Calculated properties

formula	symmetry	case	functional	remark	result	experiment
MoIr5	Cmmm	at 4 GPa	HSE06	-	calculated band gap 0.00 eV	-
MgZnPb2As4	No. 82	-1.2% uniaxial strain along [100]	r²SCAN	-	volume 27.8 Å³ per atom	-
Ti3Mo2	No. 166	+2% biaxial strain in the (0001) plane	r²SCAN	-	lattice constant a 4.584 Å; lattice constant c 13.68 Å; density 6.715 g/cm³; mean distance to the nearest neighbour 2.646 Å; shortest distance from Ti to its first shell of neighbours 2.705 Å; longest distance from Ti to its first shell of neighbours 3.231 Å	-
SiO2	Ibam	-	r2SCAN+D3(BJ)-ATM	-	energy of formation -3.03 eV per atom	SiO2 (phase not stated): formation enthalpy = -3.147 eV/atom (298 K, crystalline)
Cs2CaH2F2	No. 139	-	PET-MAD-S 1.6+D3(BJ) (machine-learned potential)	-	lowest optical phonon at the zone centre (negative if imaginary) 54.58 cm⁻¹	-
BeZnS2	No. 122	-	vdW-DF-cx	-	hole mass (harmonic mean over directions) 0.595 m_e	-
LaAlSn	No. 187	-	MACE-MPA-0 (machine-learned potential)	-	energy of formation -0.59 eV per atom	-
LiRuPdIn	No. 216	-	r²SCAN	without LO-TO splitting	top optical phonon 367 cm⁻¹	-
Cu4Ni2Sn3Sb3	No. 155	+3% biaxial strain in the (11-20) plane	PBEsol	without LO-TO splitting	top optical phonon 216 cm⁻¹	-
Pt	Fm-3m	-	WC	-	density of states within about 0.4 eV of the Fermi level 1.514 states/eV per atom	-
hexagonal germania	-	-	r²SCAN	-	lowest optical phonon at the zone centre (negative if imaginary) 121.1 cm⁻¹	-
CsRbPb2STe2	No. 8	+3.6% shear strain between [001] and [010]	r²SCAN	without LO-TO splitting	top optical phonon 228 cm⁻¹	-
magnesium aluminate	No. 63	+1% uniaxial strain along [001]	TM	-	volume 8.6 Å³ per atom	unstrained MgAl2O4 (Fd-3m): volume = 9.87 Å³/atom (diffraction)
GaB2N2P	No. 119	-1% biaxial strain in the (110) plane	PBEsol on HSE06 bands with spin–orbit coupling	-	electron mobility at 300 K (mean over directions) 260.8 cm²/(V s); electron mobility at 300 K (in the strained plane, on average) 204.6 cm²/(V s); electron mobility at 300 K (normal to the strained plane) 373.2 cm²/(V s); hole mobility at 300 K (mean over directions) 241.0 cm²/(V s); hole mobility at 300 K (in the strained plane, on average) 210.5 cm²/(V s); hole mobility at 300 K (normal to the strained plane) 302.1 cm²/(V s)	-
BeCdSn2As4	I-4	-	r²SCAN	-	volume 25.1 Å³ per atom	-
Ba2InO4	No. 139	-	HSE06	-	calculated band gap 0.00 eV	-